Calculated properties

Task: estimate the r2SCAN+rVV10 result for CuNi$_2$Si (Fm-3m, No. 225) (constrained to the LiNi$_2$Si lattice).
Answer: density of states within about 0.2 eV of the Fermi level 0.473 states/eV per atom, mean Fermi velocity 6.532 10⁵ m/s and largest spin moment on one atom 0.000 μB

Task: estimate the DFT (PBE) result for delta-WC.
Answer: density of states within about 0.2 eV of the Fermi level 0.149 states/eV per atom, Drude plasma energy (mean over directions) 3.223 eV, Drude plasma energy (in the basal plane) 3.245 eV, Drude plasma energy (along c) 3.179 eV, resistivity times mean free path, ρλ (mean over directions) 25.70 10⁻¹⁶ Ω m² and resistivity times mean free path, ρλ (in the basal plane) 24.49 10⁻¹⁶ Ω m²

Q: What does DFT (PBEsol) give for LiZnP (F-43m) (at 6 GPa)?
A: The calculated smallest direct gap is 2.058 eV.

Task: estimate the DFT (PBE) result for CoTe (P6$_3$/mmc, No. 194).
Answer: formation energy 0.03 eV per atom
Experiment gives it a formation enthalpy of -37.6 kJ/mol (NiAs type, 298 K).

Q: What does DFT (PBEsol) give for AlB2-type TiB$_2$ (P6/mmm, No. 191)?
A: The density is 4.589 g/cm³, the mean distance to the nearest neighbour is 1.949 Å, the lattice constant a is 3.019 Å, the lattice constant c is 3.186 Å and the mean distance from the Ti site to its 12 nearest neighbours is 2.361 Å.
Experimentally, TiB2 (P6/mmm) has a density of 4.5 g/cm³ (pore-free) and a = 3.03, c = 3.22 Å (hexagonal).

Task: estimate the PET-OMAD-S (machine-learned potential) result for B2 PdCu (Pm-3m, No. 221) ((110) in-plane biaxial strain of -1.5%).
Answer: volume 12.8 Å³ per atom
Experiment gives unstrained PdCu (Pm-3m) a volume of 13.34 Å³/atom (diffraction).

Q: What does PBE+D3 give for c-BN (+3% biaxial strain in (110), no Poisson relaxation)?
A: The hole mass (harmonic mean over directions) is 0.547 m_e, the energy relative to the unstrained cell is 31.53 meV/atom and the mean in-plane stress, positive in tension is 27.21 GPa.

Q: What does DFT-LDA give for rhombohedral GeTe (+2% biaxial strain in (0001), no Poisson relaxation)?
A: The calculated band gap is 0.61 eV.
Measurements on unstrained GeTe (R3m) find an optical gap of 0.5 eV.